* monoclinic ZrHf2S4Se2 [C2/m], neutral Hf interstitial (Hf_{i}), 27-site supercell, all Δμ = 0 relative to the elemental phases: rev-vdW-DF2 (remark: doubtful: it includes the strain energy of another functional's geometry) formation energy -1.36 eV
* clausthalite (PbSe), (001) surface, film 15.5 angstroms in thickness: SCAN (remark: doubtful: it includes the strain energy of another functional's geometry) surface energy γ 0.25 J m-2
* tetragonal SiO2 [I-4]: PBE0@PBE calculated lowest direct bandgap 8.216 eV [measured: SiO2 (P42/mnm): optical gap = 8.75 eV (single crystal, 290 K, optical absorption threshold)]
* Sr2S3 [I41md]: WC (remark: doubtful: it includes the strain energy of another functional's geometry) enthalpy of formation -1.68 eV per atom
* monoclinic CoIrGe2 [P2_1]: PBEsol (remark: doubtful) polycrystalline shear modulus in the Voigt-Reuss-Hill approximation 58.31 GPa, E_VRH 153.4 GPa, Poisson's ratio (Voigt–Reuss–Hill average) 0.316, speed of sound (longitudinal, polycrystalline) 4.199 km/s, aggregate shear-wave velocity VS 2.180 km/s, θD from the mean sound velocity 305.7 K
* Ga5AlAs6 [P3m1], neutral As vacancy (site 2 of 6), 36-atom cell: PBEsol+D3 (remark: doubtful) net spin magnetisation per cell 0.249 μB, largest on-site spin moment 0.044 μB
* zinc-blende CdSe (110) [F-43m], film 6.5 angstroms in thickness: HSE06@PBE electron affinity 3.86 eV [measured: CdSe (P63mc): electron affinity = 4.95 eV (approximate value)]
* InGaO3 [R3c]: PBEsol enthalpy of formation -1.79 eV per atom
* rhombohedral SnZnLi3 (11-20) [R3m], film 6.8 angstroms in thickness: SevenNet-0 (machine-learned potential) surface energy γ 0.55 J m-2
* 2H-MoTe2 [P6_3/mmc], Fe dopant on a Mo site (FeMo), +2% (0001) epitaxial strain, dopant fraction 1/8: rev-vdW-DF2 ΔE_sub 1.47 eV
* tetragonal HfGeSi2O8 [I-4m2]: HSE06 calculated band-gap energy 3.31 eV
* triclinic BiPdSb (110) [P-1], film 9.4 angstroms in thickness: AM05 DOS within ~0.2 eV of EF 0.513 states/eV per atom
* tetragonal NbC [I4/mmm], S dopant on a C site (SC), 12.5% S-doped, under +1.6% (001) epitaxial strain: PBE DOS within ~0.4 eV of EF 0.312 states/eV per atom
* Ba2TiSnO6 [Fm-3m]: r²SCAN (remark: doubtful) reciprocal of the direction-averaged inverse hole effective mass 1.087 m_e
* cubic Zn2AgCd [Fm-3m]: vdW-DF2 (remark: doubtful: it includes the strain energy of another functional's geometry) mixing enthalpy with respect to Pm-3m AgZn and Pm-3m CdZn 13.73 meV/atom
* cubic perovskite ZnKF3 [Pm-3m], Cu dopant on a Zn site (CuZn), substitution level 1/8: r²SCAN net spin magnetisation per cell 1 μB, largest on-site spin moment 0.754 μB
* wurtzite InSb (10-10), film 15.9 angstroms in thickness: r²SCAN electron affinity 4.07 eV [measured: InSb (zincblende, F-43m): electron affinity = 4.59 eV (298 K)]
* orthorhombic Li3AsO4 [Pmn2_1]: MACE-MPA-0+D3(BJ) (machine-learned potential) enthalpy of formation -2.12 eV per atom [measured: formation enthalpy = -1702 kJ/mol (298 K, Barin's thermochemical tables)]
* Fe2P-type Pt2Ge [P-62m]: PBE DOS within ~0.2 eV of EF 0.241 states/eV per atom
* monoclinic AlAuS3 (010) [Cc], film 11.3 angstroms in thickness: PBE electron affinity 5.43 eV
* zinc-blende GaP [F-43m], In dopant on a Ga site (InGa), substitution level 1/16: HSE06@PBE calculated largest gap near EF 2.258 eV, calculated E_gap (HOMO-LUMO) 2.258 eV [measured: undoped GaP (zincblende, F-43m): band gap = 2.25 eV (indirect)]
* bct C [I4/mmm], neutral monovacancy (VC), 32-atom supercell: HSE06 calculated largest gap near EF 0.278 eV, calculated E_gap (HOMO-LUMO) 0.000 eV, largest on-site spin moment 0.293 μB [measured: undoped C (diamond, Fd-3m): band gap = 5.5 eV (300 K)]
* trigonal Cd2STe (11-20) [P3m1], film 4.3 angstroms in thickness: PBE ionization energy 5.77 eV
* orthorhombic Zr3HfO8 [Amm2], Y dopant on a Zr site (YZr) (site 2 of 2), substitution level 1/6: rVV10 net spin magnetisation per cell 0.958 μB, largest on-site spin moment 0.088 μB
* B2 OsTi [Pm-3m], neutral vacancy on the Ti sublattice (VTi), 32-atom supercell: PBEsol average outward breathing displacement of the defect's nearest neighbours 0.011 Å, largest atomic shift in the host crystal 0.068 Å
* triclinic Al2InSb3 [P1], neutral Al antisite on the In site (AlIn) (site 2 of 2), 24-atom supercell: r²SCAN average outward breathing displacement of the defect's nearest neighbours -0.107 Å, largest atomic shift in the host crystal 0.125 Å
* TiV3Al2C2 [P3m1], Ga substituting for Al (next to 6 Al and 6 V), 1 in 8: AM05 (remark: doubtful: it includes the strain energy of another functional's geometry) ΔE_sub -0.11 eV
* monoclinic PbSnSi4C5Ge [Cm]: r²SCAN mean separation ⟨d⟩ between tin and its 4 closest neighbors 2.229 Å, mean separation ⟨d⟩ between lead and its 4 closest neighbors 2.315 Å
* ilmenite BiNaO3 (11-20) [R-3], film 11.2 angstroms in thickness: HSE06 electron affinity 5.78 eV
* tetragonal Ti2ZrHfO8 [P422]: r²SCAN effective mass of electrons 3.29 m_e
* WC-type NbN (11-20), film 7.4 angstroms in thickness: PBE surface energy γ 2.87 J m-2
* tetragonal HfTiCN [P4mm]: PBEsol compression modulus 269 GPa